L12 Pt3Fe [Pm-3m] | WC | magnetization M 1.06 μB/atom [observed: Fe0.25Pt0.75 (alloy, Fm-3m): saturation moment per atom 0.94 μB (4.2 K, magnetization)]
lead calcium fluoride (PbCa2F6) [P-3m1] | PBE | atomic volume 15.4 Å3/atom
barium scandium tantalum oxide (Ba2ScTaO6) [Pmm2] | LDA | average electron effective mass 0.48 m_e
CuAu-ordered GaP0.5As0.5 [P-4m2], +1% (001) biaxial strain | PET-OMAD-S (machine-learned potential) | E(ε) − E(0) 1.439 meV per atom | mean in-plane stress σ_∥ (positive = tensile) 1.069 GPa
GaBNAs [P-6m2], using the GaBNP cell parameters | PBE+D3(BJ) | calculated band-gap energy 0.00 eV
L12 AuPd3 [Pm-3m], -1% (110) biaxial strain | PET-OMAD-S (machine-learned potential) (remark: without LO-TO splitting) | top zone-centre optical mode 215 1/cm
ordered Hf0.75Ti0.25O2 [Cmmm] | PBEsol | calculated band-gap energy 1.69 eV
silver copper manganese arsenide (AgCuMn2As2) [Pm], uniaxial [100] strain of -0.75% | PBE | DOS within ~0.4 eV of E_F 0.463 states/eV per atom | largest on-site spin moment 3.398 μ_B | E(ε) − E(0) 0.280 meV per atom | σ (uniaxial, tension positive) -0.496 GPa
ZrHf2SiS8 [Cm] | PBE | d_avg (S site to first-shell neighbours) 2.457 Å
Fe13Sn3 [Pm-3m] | PBEsol | DOS within ~0.4 eV of E_F 0.888 states/eV per atom | near-E_F spin polarization -25.35 % | largest on-site spin moment 2.624 μ_B
lanthanum scandium aluminum nitride (LaScAl2N4) [R-3m] | revPBE (remark: doubtful: it includes the strain energy of another functional's geometry) | enthalpy of formation -1.13 eV/atom
Sn2Ge3Si3 [Cm] | PBE | distance from germanium to the closest atom in its first coordination shell 2.391 Å | first-shell Ge bond distance (max.) 2.666 Å